Simulation summary

Ca1 Li2 Nb2 O7 (space group Imm2); r²SCAN; volume 11.7 Å³ per atom
YbRhIn5 (space group P4/mmm); r²SCAN; volume 22.7 Å³ per atom [measured: volume 22.45 Å³/atom (diffraction)]
Ca1 In1 La1 (space group P3m1); r²SCAN; volume 32.5 Å³ per atom
BaPuTiO6 (space group P-31c); r2SCAN+U; volume 16.1 Å³ per atom
Tl2PuI4Br2 (space group P-1); r2SCAN+U; volume 42.2 Å³ per atom
Cu1 H5 K2 Mg1 (space group Cmc21); r²SCAN; volume 14.5 Å³ per atom
Ac1 Cu1 Ir1 O5 (space group P-1); r2SCAN+U; volume 12.6 Å³ per atom
Ba1 Mg6 Zn2 (space group P4/mmm); r²SCAN; volume 24.5 Å³ per atom
Ag1 Bi1 Ga4 (space group C2/m); r²SCAN; volume 21.1 Å³ per atom
Al9 Ni2 Sr1 (space group I41/amd); r²SCAN; volume 16.3 Å³ per atom
PrIrGe (space group Pnma); r²SCAN; volume 20.2 Å³ per atom
TlPu2F7 (space group Cmmm); r²SCAN; volume 19.8 Å³ per atom
F6 K1 Li2 Mo1 (space group C2); r2SCAN+U; volume 14.8 Å³ per atom
O12 Pb1 Rb2 Te3 (space group R-3m); r²SCAN; volume 15.2 Å³ per atom
Ag1 Bi3 La5 (space group P63/mcm); r2SCAN+rVV10; volume 31.5 Å³ per atom
HfTeSe (space group P21/m); r2SCAN+rVV10; volume 28.6 Å³ per atom